cubic BaSnO3 (Pm-3m) | r2SCAN | lattice thermal conductivity in its best direction at 300 K by the Boltzmann equation in r2SCAN: 8.42 W/(m K)
V4FeCuO12 (C2, #5) | r2SCAN+U | volume: 13.4 Å³/atom
Zn5Se4S (I-4, #82) | HSE06 | theoretical least direct gap: 2.50 eV | density: 4.99 g/cm³ | energy above competing phases: 5 meV/atom; vs expt.: ZnS0.2Se0.8 (P63mc): band gap = 2.84 eV (nanostructure, UV-vis absorption edge)
Ba3P2S8 (P-3m1, #164) | HSE06 | net magnetic moment: 0.00 μB/atom
Ca2AgGa3 (Cm) | linear response in r2SCAN | electron-phonon coupling λ: 0.43
Mg4Al6O13 (I-43m) | r2SCAN+rVV10 | net magnetic moment: 0.00 μB/atom
TlBr2 (Pnna) | r2SCAN | mean electron effective mass: 1.01 m_e
Si2Te (Cmcm, #63) | r2SCAN+D4 | net magnetic moment: 0.00 μB/atom